Formula & Symmetry & System & Functional & Remark & Result & observed \\
\hline
Ti2Ag5 & I4/mmm & under uniaxial strain of +1.5% in the [100] direction, other dimensions fixed & DFT-PBEsol & - & calculated band gap 0.00 eV & - \\
Ba2ZrPbO6 & C2/m & - & SevenNet-0 (machine-learned potential) & - & elastic Debye temperature 365.6 K & - \\
CsGeBiI6 & P-31c & - & DFT (LDA) & doubtful: it includes the strain energy of another functional's geometry & formation energy -0.95 eV per atom & - \\
CsRuO3 & R-3m & - & DFT-r2SCAN & doubtful & lattice constant c 20.13 Å & - \\
Ru5Ir & Amm2 & cell parameters taken from Fe5Ir & DFT-PBEsol & doubtful & density of states within about 0.2 eV of the Fermi level 0.520 states/eV per atom & - \\
Pt4NiAl2Si3 & Amm2 & - & DFT-HSE06 & doubtful: it includes the strain energy of another functional's geometry & formation energy -0.59 eV per atom & - \\
Zn4SeSTe2 & Aem2 & - & PET-OMat-S (machine-learned potential) & - & energy relative to the I-4 order 0.510 meV/atom & - \\
Nb2Ir3Zn & P4/mmm & - & DFT-PBEsol & - & volume 14.9 Å³ per atom & - \\
Mg4NiO5 & C2/m & 120° spin spiral & PBEsol+U & - & largest spin moment on one atom 1.659 μB; energy relative to the parallel start 4.486 meV per Ni atom & - \\
Hf4MoWPb2 & P4/mmm & +1% biaxial strain in the (100) plane & DFT-r2SCAN & - & density of states within about 0.2 eV of the Fermi level 0.450 states/eV per atom; mean in-plane stress, positive in tension 1.552 GPa & - \\
NbAg2 & P6/mmm & - & DFT-HSE06 & - & calculated band gap 0.00 eV & - \\
Sc2In2P3F3 & C2 & uniaxial [010] strain of -3% & DFT-HSE06 & - & calculated smallest direct gap 1.319 eV; energy relative to the unstrained cell 2.362 meV/atom; uniaxial stress, positive in tension -1.135 GPa & - \\
fct CoPt & - & +3% isotropic strain within the (001) plane & OFR2 & - & magnetic moment 1.17 μB per atom & unstrained CoPt (P4/mmm): net moment = 1.2 μB/atom \\
Sr4CuAuAs2 & P4/mmm & - & DFT-PBEsol & without LO-TO splitting & highest zone-center phonon 158 cm⁻¹ & - \\
Sc2TiO & P6_3/mmc & - & MS2 & - & density of states within about 0.2 eV of the Fermi level 0.777 states/eV per atom & - \\
ScMn2Zn4 & I4/mmm & - & r2SCAN+rVV10 & not the ground state & formation energy -0.23 eV per atom & - \\